First-principles data

LiNi4Sb2 in #166
functional: HSE06
volume: 15 A^3/atom

V2CrRuN4 in P3m1, -2.4% uniaxial strain along [1-100]
functional: PET-OMAD-S (machine-learned potential)
volume: 8 A^3/atom

TiTaAl in #194
functional: EAM (force field)
volume: 18 A^3/atom

KLaAs in #44, at 4 GPa
functional: PBEsol
volume: 27 A^3/atom

bismuth dioxide in #15, +3% biaxial strain in the (001) plane
functional: r2SCAN
volume: 15 A^3/atom
measured: unstrained BiO2 (C2/c): volume 13.98 Å³/atom (diffraction)

SnMoS2Se2 in #6, at 4 GPa
functional: r²SCAN+rVV10
volume: 21 A^3/atom

lithium hydrogen selenide in #9
functional: r2SCAN
volume: 18 A^3/atom

Ga6NAs5 in #156
functional: r2SCAN
volume: 21 A^3/atom

Y3Co2Sn3 in #12, -0.75% biaxial strain in the (001) plane
functional: r2SCAN
volume: 22 A^3/atom

BAl2Sb2As in #156
functional: HSE06
volume: 24 A^3/atom

AgIn3P2Se2 in #115
functional: r2SCAN
volume: 27 A^3/atom

ordered Ga0.8Al0.2Sb in #8
functional: PET-MAD-S 1.6 (machine-learned potential)
volume: 29 A^3/atom

Ta3W2Si3 in #44
functional: PBEsol
volume: 16 A^3/atom

calcium carbide in #2
functional: WC
volume: 16 A^3/atom
measured: volume 16.32 Å³/atom (diffraction)

CSe2 in Pa-3, at 1 GPa
functional: HSE06+D3
volume: 29 A^3/atom

lithium superoxide in #136
functional: HSE06
volume: 10 A^3/atom
measured: LiO2 (Fm-3m): volume 8.59 Å³/atom (diffraction)